hafnium lead carbide (space group P6$_{3}$/mmc) was studied in r²SCAN with the coupling to phonons, where its Sommerfeld coefficient γ in r2SCAN equals 4.90 mJ/(mol K²). Within HSE, Zn$_{2}$GeSe$_{4}$ (space group I$\bar{4}$2m) is found to have a computed band gap of 2.5 eV. Within r²SCAN, double perovskite LiLa$_{2}$NbO$_{6}$ is found to have a lattice thermal conductivity along a at 300 K by the Boltzmann equation in r2SCAN of 2.17 W/(m K), a lattice thermal conductivity along b at 300 K by the Boltzmann equation in r2SCAN of 1.63 W/(m K), a lattice thermal conductivity along c at 300 K by the Boltzmann equation in r2SCAN of 2.18 W/(m K), a free path beyond which half of the heat is carried at 300 K by the Boltzmann equation in r2SCAN of 19.5 nm, a mean lattice thermal conductivity with one isotope of each element at 300 K by the Boltzmann equation in r2SCAN of 2.02 W/(m K) and a share of the heat-carrying phonons' scattering that is by four-phonon collisions at 300 K by the Boltzmann equation in r2SCAN of 8.0 %. Within HSE06+D3, cadmium silicon diphosphide (space group I$\bar{4}$2d) is found to have a computed least direct gap of 1.92 eV, a computed band gap with spin-orbit coupling of 1.92 eV, a density of 4.11 g/cm³ and an energy above competing phases of -58 meV/atom. In experiments on it, the smallest direct gap is 2.65 eV (chalcopyrite, 293 K, thermoreflectance), the band gap is 2.34 eV (chalcopyrite, single crystal, 300 K, optical absorption edge) and the density is 4 g/cm³ (chalcopyrite). Within strained cells' stresses (r²SCAN+rVV10), BaTeS3 (space group Pnma) is found to have a longitudinal modulus, as AMSET was given it of 54 GPa. Within Boltzmann equation in PET-OMAD, on a structure that the potential relaxed and DFT didn't, BiSe2 (space group C2/m) (temperature: 300) is found to have a mean lattice thermal conductivity at 300 K by the Boltzmann equation in a learned potential of 0.80 W/(m K), a lattice thermal conductivity in its best direction at 300 K by the Boltzmann equation in a learned potential of 1.29 W/(m K), a mean lattice thermal conductivity with one isotope of each element at 300 K by the Boltzmann equation in a learned potential of 0.80 W/(m K), a mean width of the phonons, as a share of their frequency, at 300 K by the Boltzmann equation in a learned potential of 4.27 %, a share of the lattice thermal conductivity that is tunnelling between modes at 300 K by the Boltzmann equation in a learned potential of 15.57 % and a share of the heat-carrying phonons' scattering that is by four-phonon collisions at 300 K by the Boltzmann equation in a learned potential of 15.1 %. olivine-type magnesium thioaluminate was studied in r²SCAN, where its density equals 2.55 g/cm³, its energy above competing phases equals -31 meV/atom and its cohesive energy equals 4.36 eV/atom. The (310) surface plane of Zr$_{4}$CuP (space group P4/mcc) was studied in r²SCAN, where its surface energy equals 2.0 J/m2. BiScSe$_{3}$ (space group Pnma) was studied in an optimally tuned hybrid (PBE-based), where its tuned share of exact exchange at short range equals 31.2 % and its spread of the Wannier function that it's tuned on equals 2.58 Å². Ti2TaSb2 (space group P4/mbm) was studied in r²SCAN, where its root-mean-square Fermi velocity equals 3.40 10⁵ m/s, its plasma frequency along a equals 3.50 eV, its plasma frequency along b equals 3.50 eV and its plasma frequency along c equals 2.39 eV. Within r²SCAN, Mg2GaSbN4 (space group Pmn21) is found to have a volume of 13 Å³/atom. Mg$_{2}$Ge$_{3}$O$_{8}$ (space group P6$_{3}$mc) was studied in r²SCAN+U, where its computed least direct gap equals 3.63 eV. Ti$_{2}$Ta$_{2}$C$_{3}$ (space group C2/m) was studied in r²SCAN, where its density equals 9.82 g/cm³, its energy above competing phases equals 50 meV/atom, its cohesive energy equals 7.72 eV/atom and its states at Fermi level equals 0.29 per eV per atom. Within r²SCAN, the (20$\bar{1}$) surface plane of Zr$_{4}$Zn$_{2}$O (space group C2/m) is found to have a surface energy of 1.6 J/m2. Ga5As3Te3 (space group Pmm2) was studied in rev-vdW-DF2, where its volume equals 27 Å³/atom. Within MPB, on r²SCAN+rVV10 with the gap of HSE06, CsTlO$_{2}$ (space group R$\bar{3}$m) is found to have a least pitch of two waveguides at 1310 nm of 1665 nm. BaY2ZnO5 (space group Pnma) was studied in HSE, where its energy of formation equals -3.0 eV/atom. Within r²SCAN+rVV10, the (100) surface plane of Cu$_{2}$ZnSiTe$_{2}$S$_{2}$ (space group C2) is found to have an ionization energy of 4.8 eV. Within Boltzmann equation in r²SCAN+U, BeGa$_{2}$O$_{4}$ (space group Pnma) is found to have a share of the lattice thermal conductivity that is tunnelling between modes in r2SCAN+U at 300 K of 4.97 %, a ratio of the best direction's lattice thermal conductivity to the worst's at 300 K by the Boltzmann equation in r2SCAN+U of 1.96, a lattice thermal conductivity in its worst direction at 300 K by the Boltzmann equation in r2SCAN+U of 7.25 W/(m K), a mean width of the phonons, as a share of their frequency, in r2SCAN+U at 300 K of 1.6 % and a mean lattice thermal conductivity at 300 K by the Boltzmann equation in r2SCAN+U of 10.79 W/(m K). The (01$\bar{1}$1) surface plane of α-quartz beryllium difluoride was studied in r²SCAN+U, where its surface energy equals 0.8 J/m2. Within r²SCAN, the (01-12) surface of Ta4Ru (space group R-3m) is found to have a work function of 3.7 eV. Sc7Pt2Te2 (space group Imm2) was studied in r²SCAN+rVV10, where its shear modulus equals 39 GPa and its Young's modulus equals 101 GPa. Mn2Fe3 (space group C2/c) was studied in r²SCAN, where its density equals 6.94 g/cm³, its energy above competing phases equals 175 meV/atom, its cohesive energy equals 3.92 eV/atom and its states at Fermi level equals 0.56 per eV per atom. Ag$_{2}$BeSnS$_{4}$ (space group I$\bar{4}$) was studied in an optimally tuned hybrid with spin-orbit coupling, where its computed band gap equals 2.4 eV. SiSe (space group Cmc21) was studied in HSE, where its computed least direct gap equals 0.99 eV. The (110) surface plane of Ag$_{2}$Au$_{3}$Zn$_{3}$ (space group P4mm) was studied in r²SCAN, where its surface energy equals 0.9 J/m2. Within r²SCAN, the (520) surface plane of Zr$_{3}$Al$_{2}$O (space group P4$_{1}$32) is found to have a work function of 3.6 eV. La$_{2}$Ni$_{2}$In (space group P4/mbm) was studied in r²SCAN, where its root-mean-square Fermi velocity equals 4.03 10⁵ m/s. ordered Hf$_{0.5}$Ti$_{0.5}$C (space group R$\bar{3}$m) was studied in r²SCAN, where its root-mean-square Fermi velocity equals 7.12 10⁵ m/s, its plasma frequency along a equals 3.74 eV, its plasma frequency along b equals 3.74 eV and its plasma frequency along c equals 3.89 eV. TiNbC$_{2}$ (space group R$\bar{3}$m) (spin-orbit: if heavy) was studied in r²SCAN, where its resistivity at 300 K of a square wire 8 nm wide in r2SCAN, with any correction for spin-orbit coupling equals 32.7 μΩ cm. Within GGA-PBEsol, the (312) surface plane of Ti$_{2}$Si (space group I4/mcm) is found to have a work function of 4.0 eV. The (100) surface plane of Ba$_{7}$In$_{3}$O$_{2}$ (space group Cmmm) was studied in r²SCAN, where its work function equals 2.4 eV.